Calculated properties

W4FeCoB4 (P4/mnc) by r2SCAN meta-GGA -> formation energy -0.35 eV/atom
ScOs2Sb (Fm-3m) by r2SCAN+rVV10 -> magnetic moment 0.00 μB/atom
trirutile Bi2MgO6 by HSE06 with spin-orbit coupling -> calculated band gap 1.09 eV [expt.: band gap 1.66 eV (trirutile, powder, UV-Vis diffuse reflectance)]
Sr2MnSbO6 (Fm-3m) by r2SCAN meta-GGA -> density 6.00 g/cm³, energy above competing phases 16 meV/atom, cohesive energy 5.11 eV/atom, states at Fermi level 0.15 per eV per atom
CeCoGa5 (P4/mmm) by r2SCAN meta-GGA -> density 7.38 g/cm³, energy above competing phases 1 meV/atom, cohesive energy 3.70 eV/atom, states at Fermi level 0.54 per eV per atom
Cr2VS3 (P6_3/mcm) by r2SCAN+rVV10 -> magnetic moment 0.00 μB/atom
CsCN (R3m) by r2SCAN meta-GGA -> volume 25.4 Å³/atom
AuI (P4_2/ncm) by HSE06 hybrid DFT -> volume 40.4 Å³/atom
NaInF4 (Cmmm) by HSE06 hybrid DFT -> volume 14.7 Å³/atom
YRhB2 (Pnma), spin-restricted by r2SCAN meta-GGA -> formation energy -0.78 eV/atom
Co2CuBe3 (P-3m1) by r2SCAN meta-GGA -> formation energy -0.19 eV/atom
RbMnF4 (I4/mcm) by DFT (PBE) -> volume 18.6 Å³/atom [expt.: RbMnF4 (P21/c): volume 15.33 Å³/atom (293 K, diffraction)]
KCr3O8 (C2/m), transition: Néel by r2SCAN linear response -> Curie-Weiss temperature by linear response -32 K
Tl3Fe3O3(BO3)2 (P321) by r2SCAN meta-GGA -> density 6.72 g/cm³, energy above competing phases 96 meV/atom, cohesive energy 5.07 eV/atom
SbSeI (Pnma) by r2SCAN+D4 -> formation energy -0.36 eV/atom [expt.: formation enthalpy -22.3 kcal/mol (vapour pressure measurement)]
MgZnTe2 (Pmc21) by HSEsol -> magnetic moment 0.00 μB/atom
Eu2InAlS5 (Cm) by r2SCAN+U, with Eu²⁺ and U = 5 eV -> band gap with the 4f electrons by r2SCAN+U 1.55 eV
Co2TiI7 (C2/m) by r2SCAN+U+rVV10 -> largest atomic moment 2.62 μB, magnetisation 0.00 T, lead of parallel spins over the best other order -2 meV per magnetic atom
KIn(CN2)2 (C2/m) by r2SCAN meta-GGA -> magnetic moment 0.00 μB/atom
Pb(IO3)2 (C2/c) by DFT (PBE) -> density 5.71 g/cm³, cohesive energy 3.24 eV/atom [expt.: Pb(IO3)2 (phase not stated): density 6.5 g/cm³]
CsRuF3 (P4/mmm) by r2SCAN linear response -> magnon bandwidth by linear response 93 meV, Curie-Weiss temperature by linear response -618 K, magnon speed by linear response 41.0 km/s
BaSrPdO3 (Imm2) by HSE06 hybrid DFT -> calculated least direct gap 2.29 eV
RhO(OH) (R3m), spin-restricted by r2SCAN+U+rVV10 -> density 6.15 g/cm³
LiCuFe2S4 (P-1) by r2SCAN meta-GGA -> density 3.50 g/cm³, cohesive energy 4.02 eV/atom
Cd2SnSe4 (Imma) by r2SCAN+rVV10 -> density 5.92 g/cm³, energy above competing phases 51 meV/atom, cohesive energy 2.97 eV/atom
CH2NCl5 (P2_1/m) by r2SCAN+D4 -> magnetic moment 0.00 μB/atom
MgPoF6 (R-3) by r2SCAN meta-GGA -> density 4.87 g/cm³, energy above competing phases 29 meV/atom, cohesive energy 4.02 eV/atom
KBaFeRhO6 (F-43m) by r2SCAN+U -> magnetic moment 0.00 μB/atom
CeFeSiH (P4/nmm) by r2SCAN meta-GGA -> volume 15.5 Å³/atom
Cs2MgGe4 (F-43m) by r2SCAN meta-GGA -> volume 32.2 Å³/atom
delafossite CuRhO2 (R-3m) by DFT (PBE) -> volume 12.0 Å³/atom [expt.: volume 11.71 Å³/atom (diffraction)]
SiP2 (Pmc2_1) by r2SCAN+rVV10 -> magnetic moment 0.00 μB/atom